Computed values

When ZnSiN2 (space group P3m1, no. 156) ((10-10) in-plane biaxial strain of +1%) is calculated with DFT-PBEsol, the cell length c is 5.258 Å, the density ρ is 4.775 g/cm3, the average nearest-neighbor distance is 1.782 Å, the shortest N–neighbor distance in the first coordination shell is 1.658 Å, the maximum first-shell N–neighbour separation r_max is 2.109 Å and the εzz (z normal to the (10-10) plane) is -0.651 %.
When cristobalite-type BPO4 ((100) in-plane biaxial strain of +1%) is calculated with DFT-r2SCAN, the cell length c is 6.728 Å, the density ρ is 2.728 g/cm3, the average nearest-neighbor distance is 1.476 Å and the εzz (z normal to the (100) plane) is -0.056 %. In experiments on unstrained BPO4 (I-4), the density is 2.81 g/cm³. In experiments on unstrained BPO4 (tetragonal, ordered low-cristobalite superstructure, I-4), a = 4.34, c = 6.65 Å (293 K, powder X-ray diffraction with LaB6 standard).
When tetragonal PbTiO3 is calculated with DFT-r2SCAN (remark: doubtful), the cell length c is 4.367 Å. In the lab, it shows a = 3.899, c = 4.153 Å (tetragonal perovskite, 298 K).
When 2H-SiC (space group P6_3mc, no. 186) ((10-10) in-plane biaxial strain of +1%) is calculated with DFT-PBEsol, the cell length c is 5.098 Å, the density ρ is 3.166 g/cm3, the average nearest-neighbor distance is 1.887 Å, the shortest Si–neighbor distance in the first coordination shell is 1.887 Å, the maximum first-shell Si–neighbour separation r_max is 1.913 Å and the εzz (z normal to the (10-10) plane) is -0.317 %. Measurements on unstrained SiC (2H wurtzite, P63mc) find a density of 3.2 g/cm³ (single crystal, X-ray density, X-ray diffraction). Measurements on unstrained SiC (2H, P63mc) find a = 3.076, c = 5.058 Å.
We ran DFT-PBEsol on epsilon-ZrH2 (space group I4/mmm, no. 139) (uniaxial strain ε = -1.2% along [100]) and found that its cell length c is 4.372 Å, its density ρ is 5.797 g/cm3, its average nearest-neighbor distance is 2.057 Å, its shortest H–neighbor distance in the first coordination shell is 2.057 Å, its maximum first-shell H–neighbour separation r_max is 2.203 Å and its average transverse strain is 0.474 %. As measured, unstrained ZrH2 (I4/mmm) has a density of 5.6 g/cm³ (298 K). As measured, unstrained ZrH2 (body-centred tetragonal, I4/mmm) has a = 3.522, c = 4.449 Å (powder, X-ray diffraction).
When rhombohedral Sb ((10-10) in-plane biaxial strain of +1%) is calculated with DFT-PBEsol, the cell length c is 11.18 Å, the density ρ is 6.699 g/cm3, the average nearest-neighbor distance is 2.915 Å, the shortest Sb–neighbor distance in the first coordination shell is 2.915 Å, the maximum first-shell Sb–neighbour separation r_max is 3.332 Å and the εzz (z normal to the (10-10) plane) is -0.745 %. When unstrained Sb (A7, alpha-arsenic type, R-3m) is measured, a = 4.3, c = 11.252 Å. When unstrained Sb (alpha (grey), rhombohedral, R-3m) is measured, the density is 6.68 g/cm³ (298 K).
We ran DFT-PBEsol on Sc2AlN3 (space group P-3m1, no. 164) ((10-10) in-plane biaxial strain of +3%) and found that its cell length c is 7.710 Å, its density ρ is 4.110 g/cm3, its average nearest-neighbor distance is 2.131 Å, its shortest Sc–neighbor distance in the first coordination shell is 2.203 Å, its maximum first-shell Sc–neighbour separation r_max is 2.257 Å and its εzz (z normal to the (10-10) plane) is -1.468 %.
When GaAl3N4 (space group I-42m, no. 121) ((100) in-plane biaxial strain of -4.5%) is calculated with DFT-PBEsol, the cell length c is 8.414 Å, the density ρ is 4.210 g/cm3, the average nearest-neighbor distance is 1.872 Å, the shortest N–neighbor distance in the first coordination shell is 1.864 Å, the maximum first-shell N–neighbour separation r_max is 1.926 Å and the εzz (z normal to the (100) plane) is 4.488 %.
We ran DFT-PBEsol on O3-NaRhO2 ((11-20) in-plane biaxial strain of +2%) and found that its cell length c is 15.58 Å, its density ρ is 5.917 g/cm3, its average nearest-neighbor distance is 2.149 Å, its shortest Rh–neighbor distance in the first coordination shell is 2.066 Å, its maximum first-shell Rh–neighbour separation r_max is 2.082 Å and its εzz (z normal to the (11-20) plane) is -1.183 %. Measurements on unstrained NaRhO2 (R-3m) find a = 3.097, c = 15.527 Å (diffraction).
When layered LiRhO2 (space group R-3m) (-0.8% uniaxial strain along [11-20]) is calculated with DFT-PBEsol, the cell length c is 13.94 Å, the density ρ is 6.319 g/cm3, the average nearest-neighbor distance is 2.077 Å, the shortest Rh–neighbor distance in the first coordination shell is 2.052 Å, the maximum first-shell Rh–neighbour separation r_max is 2.054 Å and the average transverse strain is 0.281 %. Experiment gives unstrained LiRhO2 (CsCl2I type, R-3m) a = 3.02, c = 14.3 Å.
When stishovite (SiO2) (uniaxial strain ε = -1% along [100]) is calculated with DFT-PBEsol, the cell length c is 2.679 Å, the density ρ is 4.276 g/cm3, the average nearest-neighbor distance is 1.763 Å, the shortest Si–neighbor distance in the first coordination shell is 1.763 Å, the maximum first-shell Si–neighbour separation r_max is 1.805 Å and the average transverse strain is 0.283 %. When unstrained SiO2 (P42/mnm) is measured, a = 4.179, c = 2.665 Å (powder). When unstrained SiO2 (stishovite, P42/mnm) is measured, the density is 4.28 g/cm³ (298 K, crystallographic).
When BaAlSiH (space group Cm) is calculated with DFT-PBEsol, the cell length c is 5.071 Å, the density ρ is 3.955 g/cm3 and the mean Al NN distance is 1.747 Å.
When BaAu2 (space group P6/mmm) (+1% biaxial strain in the (10-10) plane) is calculated with DFT-PBEsol, the cell length c is 4.169 Å, the density ρ is 10.72 g/cm3, the average nearest-neighbor distance is 2.978 Å, the shortest Au–neighbor distance in the first coordination shell is 2.756 Å, the maximum first-shell Au–neighbour separation r_max is 2.758 Å and the εzz (z normal to the (10-10) plane) is -1.063 %. Experiment gives unstrained BaAu2 (P6/mmm) a = 4.804, c = 4.119 Å.
When tetragonal BaMoO4 (at 12 GPa) is calculated with DFT-PBEsol (remark: doubtful), the cell length c is 11.68 Å. In experiments on BaMoO4 (tetragonal, I41/a) at ambient pressure, a = 5.58, c = 12.82 Å.
We ran DFT-PBEsol on 3R-CaSi2 (space group R-3m, no. 166) (uniaxial strain ε = -2.4% along [11-20]) and found that its cell length c is 15.71 Å, its density ρ is 2.470 g/cm3, its average nearest-neighbor distance is 2.604 Å, its shortest Ca–neighbor distance in the first coordination shell is 3.044 Å, its maximum first-shell Ca–neighbour separation r_max is 3.107 Å and its average transverse strain is 0.493 %. Measurements on unstrained CaSi2 (3-layer polytype, R-3m) find a = 3.825, c = 15.882 Å (powder X-ray diffraction). Measurements on unstrained CaSi2 (C12, R-3m) find a density of 2.5 g/cm³.
When Zr2Ni (space group I4/mcm, no. 140) (uniaxial strain ε = -1.2% along [100]) is calculated with DFT-PBEsol, the cell length c is 5.160 Å, the density ρ is 7.562 g/cm3, the average nearest-neighbor distance is 2.667 Å, the shortest Ni–neighbor distance in the first coordination shell is 2.580 Å, the maximum first-shell Ni–neighbour separation r_max is 2.736 Å and the average transverse strain is 0.503 %. When unstrained Zr2Ni (I4/mcm) is measured, the density is 7.234 g/cm³ (single crystal, 293 K). When unstrained Zr2Ni (I4/mcm) is measured, a = 6.487, c = 5.266 Å (diffraction).
We ran DFT-PBEsol on rutile GeO2 ((100) in-plane biaxial strain of +1.5%) and found that its cell length c is 2.929 Å, its density ρ is 6.056 g/cm3, its average nearest-neighbor distance is 1.901 Å, its shortest O–neighbor distance in the first coordination shell is 1.901 Å, its maximum first-shell O–neighbour separation r_max is 1.919 Å and its εzz (z normal to the (100) plane) is -1.665 %. In the lab, unstrained GeO2 (tetragonal, P42/mnm) shows a = 4.396, c = 2.863 Å. In the lab, unstrained GeO2 (α, tetragonal, P42/mnm) shows a density of 6.239 g/cm³ (293 K).